DFT results

Crystal & Symmetry & System & Theory & Net magnetic moment [μB per atom] & measured \\
\hline
FeNiO2 & P4/mmm & - & DFT-PBEsol & 1.4 & - \\
Ca1 Mn1 O4 Sn1 & Imma & under uniaxial strain of +2% in the [100] direction & DFT (LDA) & 0.7 & - \\
spinel manganese dioxide & - & - & PBE+rVV10L & 1.0 & - \\
cubic europium titanate & - & - & rSCAN & 1.4 & EuTiO3 (perovskite, slightly tetragonal at low temperature, I4/mcm): saturation moment per atom = 1.346 μB (powder, SQUID magnetometry) \\